First-principles data

At the r²SCAN level, FeNi (I41/amd) shows a formation energy per atom of -0.06 eV atom⁻¹.
When BaZrO3 (cubic perovskite, Pm-3m) is measured, the formation enthalpy is -1780 kJ/mol (powder, 298.15 K, emf third-law analysis combined with binary oxide data). At the r2SCAN+rVV10 level, tetragonal BaZrO3 (I4/mcm, No. 140) shows a formation energy per atom of -3.67 eV atom⁻¹.
At the r²SCAN level, the (131) orthorhombic BaNiAs2 surface (Cmcm, No. 63) (slab: large) shows a r2SCAN-calculated hydrogen adsorption energy ΔE_H of -0.197 eV.
According to r2SCANh, rhombohedral Ba15Zr12Ti4SnO48 (R3m, No. 160) has a net magnetic moment μ of 0.00 Bohr magnetons per atom.
According to r²SCAN, Y24Al7RhO48 (P1) (remark: the magnetic order is undecided) has a net magnetic moment μ of 0.03 Bohr magnetons per atom.
At the r2SCAN+rVV10 level, the (001) tetragonal CaHI surface (P4/nmm, No. 129) shows a surface formation energy of 0.12 J m-2.
At the r²SCAN level, monoclinic NaPr2NbO6 (P21/c, No. 14) shows a mass density of 6.04 g/cm^3 and an energy above the lowest-energy combination of other phases of -5 meV atom⁻¹.
At the r²SCAN level, the (110) cubic Mo3Re2C surface (P4132, No. 213) shows a surface formation energy of 2.92 J m-2.
Measurements on Cu2MgSiS4 (Pmn21) find an optical gap of 3.2 eV (at an unstated temperature, by diffuse reflectance). At the HSE level, tetragonal Cu2MgSiS4 (I-42m, No. 121) shows a theoretical direct band gap of 2.98 eV.
According to r²SCAN, orthorhombic Ba4Ag4Si2Te9 (Pbam, No. 55) has a formation energy per atom of -1.01 eV atom⁻¹.
At the HSE level, γ-CuMoO4 (P-1, No. 2) (remark: the magnetic order is undecided) shows a net magnetic moment μ of 0.00 Bohr magnetons per atom.
At the r2SCAN+rVV10 level, the (001) orthorhombic Ra2WO5 surface (Pnma, No. 62) shows a χ (semilocal DFT) of 0.69 eV and a semi-local DFT ionization potential (IP) of 3.85 eV.